Within DFT (PBEsol), Sc3CuO6 in P-1 is found to have a calculated direct gap E_g,dir of 0.842 eV.
CuMgPtTi in F-43m (lattice parameters set to MgTiPtPd values) was studied in r2SCAN+SOC, where its average DOS within approximately ±0.2 eV of the Fermi level equals 0.750 states/eV per atom and its average electron speed at the Fermi level equals 3.168 10⁵ m/s.
Within DFT (PBEsol), BaLaO6RuSr in R3 (uniaxial strain ε = -1.5% along [11-20]) (remark: not the ground state) is found to have a V/N of 14.9 Å³ per atom.
Ti2HgBr4 in C2/m was studied in rVV10 (remark: doubtful: it includes the strain energy of another functional's geometry), where its formation enthalpy equals -1.13 eV per atom.
Ba2La2O2S2Se in C2/m was studied in DFT (PBEsol), where its S-wave velocity of the polycrystalline material equals 1.977 km/s and its elastic Debye temperature θ_D equals 221.7 K.
LiS2Y in I-42d was studied in DFT-LDA, where its calculated direct gap E_g,dir equals 2.981 eV.
Within HSE06 hybrid DFT, ZrWGe in P-62m is found to have a calculated E_gap of 0.00 eV.
Ac2O3 in P-3m1 (at 16 gigapascals) was studied in HSE06+BSE, where its refractive index at λ = 589 nm from the Bethe–Salpeter equation equals 2.245.
Within DFT (PBEsol), RbSnAs in P3m1 is found to have a direction-averaged hole mass m_h (harmonic mean) of 0.280 m₀, an isotropic shear modulus μ (Hill approximation) of 15.05 GPa, an isotropic Young's modulus in the Voigt–Reuss–Hill (VRH) scheme of 38.10 GPa, an elastic modulus C11 of 56.71 GPa and an elastic modulus C12 of 15.94 GPa.
Ni4AlGe3 in Im-3m was studied in DFT (PBEsol), where its v_L (polycrystal) equals 4.971 km/s, its S-wave velocity of the polycrystalline material equals 1.978 km/s and its elastic Debye temperature θ_D equals 289.7 K.
BaO2Zn in P3_121 (uniaxial strain ε = -2% along [1-100]) was studied in DFT (PBEsol) (remark: without LO-TO splitting), where its ω_max(Γ) equals 627 1/cm.
CaCu2Sn2 in C2/m (uniaxial strain ε = -1.5% along [001]) was studied in BLYP, where its average DOS within approximately ±0.2 eV of the Fermi level equals 0.435 states/eV per atom.
RbAg3Mg4Sb4 in I4mm was studied in DFT (PBEsol) (remark: doubtful: the cell and its end members may not have kept one structure), where its mixing enthalpy with respect to P4/nmm RbMgSb and P4/nmm AgMgSb equals 92.56 meV atom⁻¹.
Pb4ZnS4Se in R3m was studied in r2SCAN+rVV10, where its electron effective mass equals 0.27 m₀.
Within GW (G0W0@HSE06), CsZnBiF6 in P312 (-1.5% biaxial strain in the (10-10) plane, other dimensions held) is found to have a calculated direct gap E_g,dir of 8.168 eV.
Within r2SCAN+SOC, C4Nb2TiW in P3m1 is found to have a formation enthalpy of -0.25 eV per atom.
PdPt3Y2Zn2 in P3m1 was studied in r2SCAN meta-GGA, where its formation enthalpy equals -1.01 eV per atom.
CoMo3 in Cmmm was studied in MACE-MPA-0 (machine-learned potential) (remark: without LO-TO splitting), where its ω_max(Γ) equals 210 1/cm.
Within DFT-LDA, HfLu2MgO6 in R3 is found to have a calculated E_gap of 4.47 eV.
N2SiZn in R3m (at 20 gigapascals) was studied in r2SCAN+D3(BJ), where its V/N equals 9.5 Å³ per atom.
Within r2SCAN meta-GGA, ErTe2Tl in R-3m (remark: not the ground state; doubtful: the cell isn't fully relaxed) is found to have a V/N of 34.4 Å³ per atom.
AsCu3 in P6_322 was studied in DFT-LDA, where its V/N equals 14.2 Å³ per atom. Experiment gives AsCu3 (P-3c1) a volume of 13.48 Å³/atom (diffraction).
Within r2SCAN meta-GGA, MgO6Sn2Zn in Imm2 (remark: doubtful) is found to have a direction-averaged hole mass m_h (harmonic mean) of 1.353 m₀.
HfPt2SSe5 in P3m1 was studied in rVV10 (remark: without LO-TO splitting), where its ω_max(Γ) equals 294 1/cm.
CuO in P42/mmc (-1.6% uniaxial strain along [100]) was studied in HSE06 hybrid DFT, where its lowest Γ-point phonon frequency excluding acoustic modes (imaginary reported as negative) equals 170.6 1/cm.
AuInSc2 in P4/mmm (at 1 gigapascals) was studied in DFT (PBEsol), where its V/N equals 20.1 Å³ per atom.
Within GW (G0W0@r2SCAN), BaBr3 in P-1 is found to have a calculated E_gap of 4.13 eV.
AlCu in Pm was studied in r2SCAN meta-GGA, where its average distance from the Cu site to its 12 nearest neighbors equals 2.646 Å.
Within optB86b-vdW, CaInLiSc in F-43m (remark: without LO-TO splitting) is found to have an ω_max(Γ) of 281 1/cm.
Au2Ba2In in Immm was studied in DFT (PBEsol), where its average DOS within approximately ±0.2 eV of the Fermi level equals 0.675 states/eV per atom, its isotropic shear modulus μ (Hill approximation) equals 16.54 GPa, its isotropic Young's modulus in the Voigt–Reuss–Hill (VRH) scheme equals 44.11 GPa, its direction-averaged Drude plasma frequency equals 3.917 eV, its mean ρ_0 × λ over crystal directions equals 16.86 10⁻¹⁶ Ω m² and its Voigt-Reuss-Hill Poisson ratio ν_VRH equals 0.333.
Within MACE-MPA-0 (machine-learned potential), C2Ge3Mo4SiSr2 in I4mm is found to have an isotropic shear modulus μ (Hill approximation) of 58.93 GPa, an isotropic Young's modulus in the Voigt–Reuss–Hill (VRH) scheme of 153.3 GPa, an ω_max(Γ) of the simulation cell of 566.7 1/cm, a mixing enthalpy with respect to P4/mmm SrMo2Si2C and P4/mmm SrMo2Ge2C of -1.534 meV atom⁻¹, a Voigt-Reuss-Hill Poisson ratio ν_VRH of 0.301 and a v_L (polycrystal) of 5.566 km/s.
PPdZr in P-62m was studied in DFT (PBEsol), where its bulk modulus B equals 180 GPa.